RPBE predicts that the (110) B19 TiAu martensite surface (7.3 Å thick layer) has a calculated electronic band gap of 0.00 eV.
optB88-vdW gives monoclinic ordered Hf0.5Ti0.5Cl4 [P2] a calculated electronic band gap of 2.24 eV.
DFT-PBE predicts that rhombohedral ordered ZnSe0.5Te0.5 [R3m] has a calculated electronic band gap of 0.48 eV. In the lab, ZnSe0.5Te0.5 (alloy, F-43m) shows a band gap of 2.12 eV.
rev-vdW-DF2 gives cubic TaC [F-43m] a calculated electronic band gap of 0.00 eV.
DFT (LDA) predicts that ZrTiO4 [Pmma] has a calculated electronic band gap of 2.01 eV. Experimentally, ZrTiO4 (alloy, Pbcn) has a band gap of 3.65 eV (diffuse reflectance at room temperature).
DFT-PBEsol predicts that monoclinic Au2As2P [C2/m] has a calculated electronic band gap of 0.00 eV.
DFT-r2SCAN predicts that the (0001) rh-In2O3 surface (4.9 Å thick layer) has a calculated electronic band gap of 1.63 eV. As measured, bulk In2O3 (corundum (α), R-3c) has an optical gap of 3.7 eV.
HSE06@PBE predicts that the (010) orthorhombic ordered ZnS0.5Se0.5 surface [Pmc2_1] (6.8 Å thick layer) has a calculated electronic band gap of 2.81 eV.
HSE06@PBE predicts that the (100) orthorhombic Ga2AlP3 surface [Imm2] (3.9 Å thick layer) has a calculated electronic band gap of 2.79 eV.
PBE+D3 gives the (10-10) surface of KBiS2 [R-3m] (6.0 Å film) a calculated electronic band gap of 0.00 eV. Experimentally, KBiS2 (R-3m) has an optical gap of 1.55 eV (at room temperature, by diffuse reflectance, on a powder).
DFT-r2SCAN gives the (11-20) trigonal WSiC2 surface [P3m1] (9.3 Å thick layer) a calculated electronic band gap of 0.00 eV.
RPBE predicts that monoclinic ZrO2 [P21/c] has a calculated electronic band gap of 3.58 eV. When it is measured, the band gap is 5.5 eV.